Task: estimate the PBE result for LiAuS₂ [P1, No. 1].
Answer: volume per atom 20 Å³ per atom

Q: What does PBE give for Si [I-43m, No. 217] (remark: without LO-TO splitting)?
A: The highest-frequency Γ mode without LO–TO splitting is 512 cm⁻¹.
When Si (diamond cubic, Fd-3m) is measured, the highest zone-centre phonon is 520.4 cm⁻¹ (Raman spectroscopy).

Q: What does LDA give for KMgSb [P4/nmm] (-4.5% biaxial strain in the (001) plane) (remark: without LO-TO splitting)?
A: The highest-frequency Γ mode without LO–TO splitting is 292 cm⁻¹.

Q: What does LDA give for CrTiHfN3 [Imm2] (+1% biaxial strain in the (001) plane)?
A: The net spin moment is 0.3 μ_B/atom.